Computed values

| Crystal | Symmetry | lab value | Theory | Cell volume per atom [Å3/atom] |
|---|---|---|---|---|
| intermetallic TiNiPt₂ | P4/mmm | - | r2SCAN meta-GGA | 13.9 |
| half-Heusler niobium iron antimonide | - | - | r2SCAN meta-GGA | 17.3 |
| K2TlCl3 | Cmmm | - | r²SCAN+rVV10 | 26.5 |
| MgS (magnesium monosulfide) | P3m1 | MgS (Fm-3m): volume = 17.61 Å³/atom (diffraction) | r2SCAN meta-GGA | 21.8 |